Calculated properties

We ran DFT-PBE on Ga7AlP8 (space group P-4m2) (on the lattice of Ga7AlAs8) and found that its calculated minimum direct band gap is 1.053 eV.
We ran WC+SOC on CsI (space group Pm-3m) (on the lattice of CsBr) and found that its calculated minimum direct band gap is 3.603 eV. Experiment gives CsI (Pm-3m) a band gap of 6.0 eV (approximate, undoped).
When aluminium antimonide (space group F-43m) is calculated with DFT-HSE06, the calculated minimum direct band gap is 2.037 eV. Experimentally, AlSb (F-43m) has a smallest direct gap of 2.3 eV (zincblende, 0 K, at zone centre).
We ran HSE06@PBE on Rb2PtS2 (space group Immm) and found that its calculated minimum direct band gap is 2.908 eV.
We ran DFT-PBEsol on CdMgGa4O8 (space group F-43m) and found that its calculated minimum direct band gap is 2.298 eV.
We ran GW (G0W0@PBE) on Ga2S2Se (space group Imm2) and found that its calculated minimum direct band gap is 1.754 eV.
When Ga4TeSe2S (space group P3m1) (+1% uniaxial strain along [11-20]) is calculated with PBE+D4, the calculated minimum direct band gap is 0.288 eV.
When indium(II) telluride (space group P63/mmc) (-2.4% biaxial strain in the (0001) plane) is calculated with DFT-HSE06, the calculated minimum direct band gap is 1.312 eV. As measured, InTe (P63/mmc) has a band gap of 2.1 eV (film, 1 layer, scanning tunnelling spectroscopy).
We ran DFT-PBE on Ga3AlO6 (space group R3) and found that its calculated minimum direct band gap is 3.493 eV. In the lab, Al0.5Ga1.5O3 (alloy, monoclinic beta, C2/m) shows a band gap of 5.15 eV (film, XPS energy loss onset).
When SnPbS2 (space group Pmn21) is calculated with rev-vdW-DF2, the calculated minimum direct band gap is 1.073 eV.
When Al3InN4 (space group Pm-3m) (-3% uniaxial strain along [110]) is calculated with WC, the calculated minimum direct band gap is 3.422 eV.
We ran DFT-r2SCAN on In2Ge2O7 (space group Fd-3m) (+0.5% biaxial strain in the (110) plane) and found that its calculated minimum direct band gap is 2.071 eV. Measurements on unstrained In2Ge2O7 (C2/m) find a band gap of 4.43 eV.
When SnPbO3 (space group Amm2) is calculated with GW (G0W0@PBE), the calculated minimum direct band gap is 4.314 eV. In the lab, SnPbO3 (Fd-3m) shows a band gap of 2.8 eV (powder, UV-vis diffuse reflectance).
When Pb4SnS2Te3 (space group C2/m) (+1% biaxial strain in the (001) plane, other dimensions held) is calculated with DFT-HSE06, the calculated minimum direct band gap is 0.492 eV.
When cadmium monosulfide (space group P63mc) (at 1.5 GPa) is calculated with HSE06@PBE, the calculated minimum direct band gap is 2.010 eV. Experiment gives CdS (sphalerite, F-43m) at ambient pressure a band gap of 2.42 eV (298 K).
We ran DFT-PBEsol on Ba3HfTi2O9 (space group P4/mmm) (at 6 GPa) and found that its calculated minimum direct band gap is 1.938 eV.